* Al1 Rh2 W1 (#123): DFT (LDA) volume 13.5 Å³/atom
* In1 Nb1 Ti2 (#225): DFT-PBEsol volume 17.4 Å³/atom
* Mo1 O6 Ti1 V1 (#102): DFT-r2SCAN volume 10.3 Å³/atom
* AgLuTe2 (P-3m1): DFT-PBEsol volume 26.5 Å³/atom
* zinc metasilicate (ZnSiO3) (#62): DFT-PBEsol volume 8.3 Å³/atom; vs expt.: ZnSiO3 (C2/c): volume = 11.05 Å³/atom (diffraction)
* UPt5 (F-43m): rVV10 (remark: doubtful) volume 18.0 Å³/atom
* Co4 Ir3 (#139): SevenNet-0 (machine-learned potential) volume 12.6 Å³/atom
* Al1 Pb1 Pt6 (#123): revTPSS volume 15.7 Å³/atom